[PET-OMAD-S (machine-learned potential)] B2 BePd [Pm-3m]: volume = 11.0 Å³ per atom; vs measured: volume 11.13 Å³/atom (diffraction)
[PBE+D3(BJ)] InTe [P6₃/mmc], fixed InSe cell: mean distance to the nearest neighbour = 2.726 Å, mean distance from the Te site to its 3 nearest neighbours = 2.771 Å